orthorhombic Ga₄PAs₃ (Amm2) | SevenNet-0 (machine-learned potential) | mean atomic volume: 23 A^3/atom
NbMoN2 (P-3m1), +2.4% biaxial strain in the (10-10) plane | DFT (r2SCAN) | D(E) averaged from about 0.2 eV below to about 0.2 eV above EF: 0.424 states/eV per atom | average electron speed at the Fermi level: 5.570 10⁵ m/s | total energy per atom referenced to zero strain: 25.32 meV per atom | mean in-plane normal stress in the tension-positive convention: 15.60 GPa
cubic Sr₂CrReO₆ (strontium chromium rhenium oxide) (Fm3̄m), +3% biaxial strain in the (111) plane | PW91 (remark: doubtful) | D(E) averaged from about 0.2 eV below to about 0.2 eV above EF: 0.268 states/eV per atom | spin polarization near EF: -99.91 % | highest spin moment of any atom: 2.410 Bohr magnetons
orthorhombic SbGaP₂ (Pmmn) | DFT (PBE) (remark: doubtful) | D(E) averaged from about 0.2 eV below to about 0.2 eV above EF: 0.334 states/eV per atom
tetragonal CdGa₂O₄ (cadmium gallium oxide) (I4̄) | AM05 | lowest zone-centre optic mode frequency (negative when imaginary): 102.2 1/cm
CoCu2 (C2/m) | MACE-MPA-0 (machine-learned potential) | E_f: 0.1 eV per atom
orthorhombic NaAgS (Cmcm) | PET-OMAD-S (machine-learned potential) | Debye temperature from elastic wave velocities: 221.9 K
LiCaCrF6 (P-31c), +6.75% shear strain between [1-100] and [0001] | DFT (PBEsol) (remark: doubtful) | CBM effective mass: 6.33 m0
cubic Tl₂SnCl₆ (thallium hexachlorostannate) (Fm3̄m), -2.4% biaxial strain in the (001) plane | MACE-MPA-0 (machine-learned potential) | mean atomic volume: 29 A^3/atom [experimental value: unstrained Tl2SnCl6 (Fm-3m): volume 27.53 Å³/atom (diffraction)]
trigonal Sn₃Ag₃Mn₁₇Sb₃ (P31m) | DFT (PBE) | E_f: 0.3 eV per atom
monoclinic NiCoI₄ (C2/m), +3% biaxial strain in the (100) plane | rev-vdW-DF2 | magnetization M: 0.5 μB per atom
orthorhombic Ga₂Al₄PNAs₄ (C222) | DFT (PBE) | harmonic mean of the directional hole effective masses: 0.147 m0
BN, sheet, -0.75% biaxial strain in its plane | HSE06@PBE | ionisation energy: 6.6 eV
AgCu5Sn2 (Pm), +1% biaxial strain in the (001) plane | DFT (LDA) | mean atomic volume: 14 A^3/atom
CaCd2P2 (P-3m1) | DFT (r2SCAN) | harmonic mean of the directional hole effective masses: 0.207 m0
HfMoN2 (P-6m2), -3% uniaxial strain along [1-100], other dimensions held | DFT (PBE) | average nearest-neighbor distance: 2.177 angstrom | shortest bond length from N to its first coordination sphere: 2.142 angstrom | longest N–neighbour distance in the first coordination sphere: 2.304 angstrom
tetragonal NbP (niobium monophosphide) (I4₁md), -3% biaxial strain in the (110) plane | RPBE | lowest zone-centre optic mode frequency (negative when imaginary): 184.8 1/cm
monoclinic InScY₂N₄ (Cm), +2% biaxial strain in the (001) plane | PBE0+D3(BJ)-ATM | theoretical energy gap: 2.7 eV
trigonal InGa₂N₃ (P3̄m1), +2% uniaxial strain along [11-20], other dimensions held | PET-OMat-S+D3(BJ) (machine-learned potential) | total energy per atom referenced to zero strain: 4.770 meV per atom | longitudinal stress in uniaxial tension (+) or compression (−): 6.862 GPa
Ti2RhAl (P4/mmm) | DFT (PBE) | mass density: 6.008 g/cc | average nearest-neighbor distance: 2.718 angstrom | lattice parameter a: 3.269 angstrom | unit-cell parameter c: 5.837 angstrom | mean distance d_avg of the 8 nearest atoms from the Rh site: 2.702 angstrom
rhombohedral InSbSeTe₂ (R3m), -4.5% biaxial strain in the (0001) plane | PBE+D3(BJ) | lattice parameter a: 3.998 angstrom | unit-cell parameter c: 30.10 angstrom | mass density: 6.823 g/cc | average nearest-neighbor distance: 2.891 angstrom | shortest bond length from In to its first coordination sphere: 2.846 angstrom | longest In–neighbour distance in the first coordination sphere: 2.885 angstrom
trigonal Si₃Ge₂Sn (P3m1), +2% uniaxial strain along [1-100], other dimensions held | GFN1-xTB (tight binding) | total energy per atom referenced to zero strain: 3.407 meV per atom | longitudinal stress in uniaxial tension (+) or compression (−): 2.257 GPa
RuCoPdNi (Pmmm) | DFT (r2SCAN) | D(E) averaged from about 0.2 eV below to about 0.2 eV above EF: 0.442 states/eV per atom | average electron speed at the Fermi level: 4.901 10⁵ m/s | spin polarization near EF: -29.15 % | highest spin moment of any atom: 2.256 Bohr magnetons
Au (Fm-3m), -0.8% biaxial strain in the (001) plane | DFT (LDA) | D(E) averaged from about 0.2 eV below to about 0.2 eV above EF: 0.282 states/eV per atom | average electron speed at the Fermi level: 13.44 10⁵ m/s | total energy per atom referenced to zero strain: 0.578 meV per atom | mean in-plane normal stress in the tension-positive convention: -0.801 GPa
monoclinic Sn₂MgO₃ (P2₁/m), +2.4% uniaxial strain along [010] | PBE+D3(BJ) | longest Mg–neighbour distance in the first coordination sphere: 2.060 angstrom | strain averaged over the two transverse directions: -1.071 %
cubic strontium titanium trioxide, -4.5% biaxial strain in the (001) plane, other dimensions held | hybrid DFT (HSE06) | theoretical energy gap: 3.3 eV [experimental value: unstrained SrTiO3 (cubic perovskite, Pm-3m): band gap 3.3 eV (indirect, approximate)]
monoclinic Bi₄P₃Cl₃ (C2/m) | PBE+D3(BJ) | shortest bond length from P to its first coordination sphere: 2.312 angstrom | longest P–neighbour distance in the first coordination sphere: 2.883 angstrom
rhombohedral MgSiPAs (R3m) | DFT (PBEsol) | mean atomic volume: 22 A^3/atom
GaTe (gallium monotelluride), 2D form | DFT (PBE) | ionisation energy: 5.3 eV
tetragonal ZnCdO₂ (P4̄m2), +1.5% uniaxial strain along [100] | revPBE+D3 | theoretical energy gap: 0.2 eV
ScSbSe3, sheet | DFT (PBEsol) (remark: doubtful) | conduction band minimum below the vacuum level: 3.9 eV
1T-stannic selenide (P3̄m1) | PBE+D3(BJ) | B0: 35 GPa